LiPF6 (R-3, no. 148) | DFT-PBE | electron band mass: 0.84 m0
NbW2S5Se, sheet, +1.5% uniaxial strain along a shortest lattice vector | rev-vdW-DF2 (remark: doubtful) | work function: 5.85 eV
LiFeF4 (I41/amd), at 5 GPa | DFT-PBE (remark: not the ground state) | maximum site-projected spin moment: 3.825 μ_B
Cd3Zn2S3Se2 (R3m, no. 160) | mBJ | electron band mass: 0.22 m0
SnSi2Ge3 (P3m1), -0.5% uniaxial strain along [0001] | DFT (LDA) | cell volume per atom: 22.9 Å3/atom
Ba2SnTiO6 (P4/mmm, no. 123), under an applied pressure of 4 GPa | DFT-PBEsol (remark: doubtful) | hole effective mass m_h* harmonically averaged over directions: 1.138 m0
MoTiIrAl6 (P2, no. 3), under an applied pressure of 7.5 GPa | DFT (r2SCAN) | calculated bandgap energy: 0.00 eV
Sr2BiNbO6 (P4/mmm) | DFT-PBE | N(E) within ~0.2 eV of E_F: 0.119 states/eV per atom
HfZrO4 (I41/a), +1.6% uniaxial strain along [001], other dimensions held | DFT-PBE | strain energy E_s: 2.061 meV atom⁻¹ | axial stress under uniaxial loading (tensile positive): 3.814 GPa
H-LaBO3 (P2_1/m, no. 11), uniaxial [001] strain of +1% | PBE+D3 | calculated bandgap energy: 4.19 eV
GeBiGaTe4 (R3m, no. 160), under biaxial strain of +2% in the (0001) plane | rev-vdW-DF2 | a: 4.311 angstrom | lattice parameter c: 39.21 angstrom | ρ: 6.801 g cm⁻³ | mean distance to the closest neighbouring atom: 2.961 angstrom | shortest Bi nearest-neighbour distance: 3.071 angstrom | d_max from Bi to its first coordination shell: 3.275 angstrom
Mn3Co2Ni (P-3m1, no. 164) | PW91 | net magnetization: 2.19 μ_B/atom
cubic perovskite CaSnO3 | DFT-PBEsol | ρ: 5.273 g cm⁻³ | mean distance to the closest neighbouring atom: 2.178 angstrom | a: 4.023 angstrom | avg. NN distance at the Ca site (12 neighbors): 2.845 angstrom; vs measured: a = 3.8 Å (diffraction); CaSnO3 (perovskite type, Pnma): density = 5.572 g/cm³ (X-ray cell volume)
Mg2ZnO3 (P-6m2, no. 187), under biaxial strain of +0.5% in the (0001) plane | mBJ | hole effective mass m_h* harmonically averaged over directions: 2.671 m0
CaSnO2 (P4mm) | rVV10 | wavenumber of the lowest-lying optical phonon at the Brillouin zone centre (negative if imaginary): 155.7 1/cm
Cu2ZnTiS4 (I-42m, no. 121) | rev-vdW-DF2 | ΔE_f: -0.85 eV/atom
Hg8S5Se3 (P3m1, no. 156), uniaxial [0001] strain of +0.8% | DFT-PBEsol | avg. transverse strain ε_T: -0.258 %
HfFe6Ge6-type LuMn6Sn6, antiferromagnetic order between adjacent (0001) planes | DFT-PBE | a: 5.469 angstrom | lattice parameter c: 8.961 angstrom | ρ: 8.705 g cm⁻³ | mean distance to the closest neighbouring atom: 2.767 angstrom; vs measured: LuMn6Sn6 (P6/mmm): a = 5.508, c = 8.989 Å (powder X-ray diffraction)
GeBiInTe4, 2D sheet, -1% in-plane biaxial strain | DFT (LDA) (remark: doubtful) | E_vac − E_CBM: 4.75 eV
Pb3ZnS4 (R-3m, no. 166) | PET-MAD-S 1.6 (machine-learned potential) | ΔE_f: -0.65 eV/atom
Cd5ZnO6 (P-6m2, no. 187) | CHGNet 0.3.0 (machine-learned potential) | cell volume per atom: 15.4 Å3/atom
CuPt-ordered GaAlAs2 (R3m), -2.25% uniaxial strain along [0001], other dimensions held | DFT (LDA) (remark: without LO-TO splitting) | highest Γ-point phonon frequency: 379 1/cm
TaNbC2 (P-6m2, no. 187), at the lattice parameters of TaNbN2 | PBEsol+SOC | N(E) within ~0.2 eV of E_F: 0.717 states/eV per atom | mean magnitude of the group velocity on the Fermi surface: 3.877 10⁵ m/s
MgZn2O3 (Cmc21), Cmc21 order with 56% unlike pairs | DFT-PBE | cell volume per atom: 12.3 Å3/atom